V6CN (P-1)
functional: r2SCAN
cell volume per atom: 11.5 Å^3/atom

K2PtSiTe4 (I4/mcm)
functional: r²SCAN+rVV10
cell volume per atom: 31.3 Å^3/atom

Ca2BN2H (Pnma)
functional: r2SCAN
cell volume per atom: 13.9 Å^3/atom
expt.: volume = 14.04 Å³/atom (diffraction)

Ag2Nb3O7F3 (P21)
functional: r2SCAN
cell volume per atom: 12.7 Å^3/atom